Calculations on orthorhombic titanium bismuth antimonide (Ti₂BiSb₃) (Fmm2) (+1% biaxial strain parallel to (001)) with HSEsol yield a calculated band gap of 0.00 eV. With r2SCANh, we obtain for Mg2ZnS2Se (Cmc21) a calculated band gap of 3.99 eV. Calculations on monoclinic In₃PAs₂ (Pm) (Pm ordering, 50% unlike pairs) with GW (G0W0 from r2SCAN) (remark: doubtful: the k-mesh, or the interpolation on it, may be too coarse) yield a calculated band gap of 0.59 eV. In the lab, In3PAs2 (alloy, F-43m) shows a band gap of 0.7 eV (0 K, transmission edge and photoluminescence). With r²SCAN, we obtain for rhombohedral Cu₂Pb₃Se₃Te₂ (R3̄m) a calculated band gap of 0.00 eV. Calculations on a two-dimensional (2D) nanosheet of GeSbGaTe₄ with DFT-LDA yield a calculated band gap of 0.00 eV. Calculations on trigonal Ga₇AlTe₃Se₅ (P3m1) (under 8 GPa) with B1WC yield a calculated band gap of 0.81 eV. Calculations on hexagonal Zr₆GeSi (P6̄m2) with vdW-DF3-opt2 yield a calculated band gap of 0.00 eV. With GGA-PBEsol, we obtain for tetragonal Ti-Mn-Ru compound TiMnRu₂ (P4/mmm) a calculated band gap of 0.00 eV. Calculations on monoclinic C₆H₄BCl₃N₂Se (C2/m) (under 4.5 GPa) with HSE06+D3(BJ) yield a calculated band gap of 2.00 eV. Calculations on trigonal AsInPbCl₆ (P312) (at the lattice parameters of ScInPbCl₆) with r2SCAN0 yield a calculated band gap of 3.75 eV. With evGW0@r2SCAN, we obtain for tetragonal strontium zirconium tin oxide (Sr₂ZrSnO₆) (P4/mmm) a calculated band gap of 4.95 eV. With AM05, we obtain for orthorhombic MgZn₃STe₃ (Amm2) a calculated band gap of 0.49 eV. Calculations on NbW3Se7Te (P3m1) (+3% uniaxial strain along [1-100]) with HSE12 yield a calculated band gap of 0.00 eV. Calculations on cubic NaBaSnNbO₆ (F4̄3m) with HSE06@PBE yield a calculated band gap of 5.32 eV. With r²SCAN, we obtain for triclinic C₁₀H₁₈Br₂N₄S₂Sn (P1̄) (under 1 GPa) a calculated band gap of 3.80 eV. Calculations on orthorhombic magnesium cadmium selenide (MgCdSe₂) (Amm2) with DD-r2SCANH yield a calculated band gap of 2.90 eV. Calculations on trigonal Ga₂InPAs₂ (P3m1) with WC (remark: doubtful: the gap is so narrow that the bands may be crossed or inverted) yield a calculated band gap of 0.05 eV. With GGA-PBEsol, we obtain for Pt5NiSi6 (C2/m) a calculated band gap of 0.00 eV. With PBEsol+DMFT, we obtain for orthorhombic yttrium nickel boride (YNi₂B₂) (Fddd) ([001] axis strained uniaxially by -2%) a calculated band gap of 0.00 eV. With HSE, we obtain for tetragonal Cs₂SCl₂Br₄ (I4/mmm) a calculated band gap of 2.59 eV. With r²SCAN, we obtain for tetragonal hafnium magnesium titanium phosphide (HfMgTi₂P₂) (I4mm) a calculated band gap of 0.00 eV. Calculations on tetragonal La-Lu-Ag compound La₂LuAg (I4/mmm) with OFR2 yield a calculated band gap of 0.00 eV. Calculations on monoclinic gallium bromide (GaBr₂) (C2/m) (under 1.5 GPa) with HSE yield a calculated band gap of 3.36 eV. With HSE, we obtain for β-MgMoO₄ (C2/m) (-2.25% biaxial strain parallel to (001)) a calculated band gap of 5.26 eV. Experimentally, unstrained MgMoO4 (C2/m) has a band gap of 4.97 eV (single crystal, optical absorption edge). With HSE, we obtain for B2 RhAl (+0.75% biaxial strain parallel to (001)) a calculated band gap of 0.00 eV. With SCAN+rVV10, we obtain for tetragonal magnesium mercury zinc sulfide (Mg₂HgZnS₄) (I4̄2m) (+2.25% [100]/[001] shear strain) a calculated band gap of 2.05 eV. With DFT-LDA, we obtain for trigonal Nb₂ZrS₄Te₂ (P3̄m1) a calculated band gap of 0.00 eV. With HSE, we obtain for monoclinic Sr₂CoN₂O₈ (C2/m) (under 4 GPa) (remark: doubtful: the step to a band edge, which was taken from another method's bands, may not hold here) a calculated band gap of 3.45 eV. Calculations on CaMg6La (P-6m2) with HSE yield a calculated band gap of 0.00 eV. With LAK, we obtain for cubic Na-Hg compound NaHg (Pm3̄m) (under 4 GPa) a calculated band gap of 0.00 eV. Calculations on tetragonal Ti-Cu-Ga compound TiCu₂Ga₅ (I4/mmm) (+0.5% biaxial strain parallel to (001)) with r²SCAN yield a calculated band gap of 0.00 eV. With r²SCAN, we obtain for MnNbZn6 (P4/mmm) a calculated band gap of 0.00 eV.